Computed values

Task: estimate the optB88-vdW result for NiTiO3 (space group R3c) (remark: not the ground state).
Answer: maximum site-projected spin moment 1.509 Bohr magnetons
As measured, NiTiO3 (R-3) has an ordered moment of 2.3 μB (for Ni, neutron diffraction).

Q: What does PBE give for calcite-type CoCO3 (remark: not the ground state)?
A: The maximum site-projected spin moment is 2.624 Bohr magnetons.

Task: estimate the HSE03 result for Ge4CoSi11 (space group Cm) (close pair).
Answer: maximum site-projected spin moment 1.534 Bohr magnetons

Q: What does PBEsol give for the (11-20) surface of O3-type NaCrS2 (space group R-3m) (7.1 Å film)?
A: The maximum site-projected spin moment is 2.693 Bohr magnetons.

Task: estimate the PBE result for Na3GdBr6 (space group R3).
Answer: maximum site-projected spin moment 6.765 Bohr magnetons

Task: estimate the LDA result for CrPS4 (space group C2/m).
Answer: maximum site-projected spin moment 2.894 Bohr magnetons
Experiment gives it an ordered moment of 2.8 μB (for Cr, give or take 0.1, at 3 K, by neutron diffraction, on a powder).

Task: estimate the r2SCAN result for a neutral As vacancy (site 2 of 5) in In7P2As5 (space group R3m) (42-atom cell).
Answer: maximum site-projected spin moment 0.067 Bohr magnetons

Q: What does PBE give for WVO4(100) surface (space group Cmmm) (film thickness 10.0 Å) (remark: doubtful)?
A: The maximum site-projected spin moment is 1.409 Bohr magnetons.